When Ti3Mo5 [Cmmm] is calculated with r2SCAN, the electron-phonon coupling constant λ is 0.941 and the electrons' mean free path at 300 K is 2.794 nm. We ran PBEsol on SrAg₆F₈ (strontium silver fluoride) [R3̄, no. 148] (uniaxial [11̄00] strain of -1.5%) (remark: doubtful) and found that its mean electronic relative permittivity is 4.190 and its long-wavelength refractive index (mean over directions) is 2.047. We ran r2SCAN+D3(BJ) on N [C2/c, no. 15] (uniaxial [001] strain of -1%) and found that its calculated smallest direct gap is 8.139 eV. In the lab, N2 (Pa-3) shows an optical gap of 8.5 eV (film, 6 K, VUV absorption). We ran rVV10 on ordered HfSe₁.₅S₀.₅ [P3̄m1, no. 164] and found that its electron effective mass is 0.45 electron masses. We ran HLE17 on BaSrHf₃Se₈ (barium strontium hafnium selenide) [Cm, no. 8] (remark: doubtful) and found that its electron effective mass is 0.80 electron masses. When SrPtAs (strontium platinum arsenide) [P6₃/mmc, no. 194] is calculated with r2SCAN, the resistivity times mean free path, ρλ (along c) is 94.74 10⁻¹⁶ Ω m². When ordered Ba₀.₂₅Sr₀.₇₅O [Pm3̄m, no. 221] ((001) biaxial strain, ε_∥ = +2%, ε_⊥ = 0) is calculated with rigid-ion Morse (force field), the lowest optical phonon at the zone centre (negative if imaginary) is 77.58 cm⁻¹. When AuK₅O₂Te [P4/mmm, no. 123] is calculated with PBEsol, the elastic constant C13 is 14.78 GPa, the elastic constant C33 is 59.36 GPa, the elastic constant C44 is 7.88 GPa, the Poisson's ratio (Hill average) is 0.293, the longitudinal speed of sound in a polycrystal is 3.395 km/s and the transverse speed of sound in a polycrystal is 1.835 km/s.